* CaAu3Ga [I4mm], on the lattice of SrAu3Ga: PBEsol mean nearest-neighbour distance 2.669 Å, average Ca-site bond length (16 nearest neighbors) 3.450 Å
* Ag5Al4 [Immm], +1.2% biaxial strain in the (010) plane: r2SCAN electronic density of states near the Fermi level (within about 0.2 eV) 0.340 states/eV per atom, strain energy 0.691 meV per atom, direction-averaged in-plane stress σip (positive for tension) 0.692 GPa
* AuCu3-type PuPt3: r²SCAN-L (remark: doubtful: the cell isn't fully relaxed) average volume per atom 18.1 Å^3/atom [lab value: volume 17.32 Å³/atom (diffraction)]
* tetragonal VZrInAl [P4mm, #99]: PBEsol+DMFT highest long-lived on-site d-electron moment in the paramagnetic (PM) phase 0.725 μ_B, maximum equal-time d-shell moment 2.088 μ_B, quasiparticle mass renormalization 1.395
* tetragonal Nb5W4 [I4/mmm, #139], (001) in-plane biaxial strain of -1.5%, no out-of-plane cell relaxation: BLYP electronic density of states near the Fermi level (within about 0.2 eV) 0.679 states/eV per atom
* triclinic C4H5N3Te [P-1, #2]: rVV10 lowest zone-centre optic mode frequency (negative when imaginary) 36.17 cm-1
* CoCu2Al4 [C2/m]: LDA electronic density of states near the Fermi level (within about 0.2 eV) 0.478 states/eV per atom
* monoclinic Ba2Bi2O5 [P21/c, #14], at 1.5 GPa: r²SCANh calculated direct band gap 2.958 eV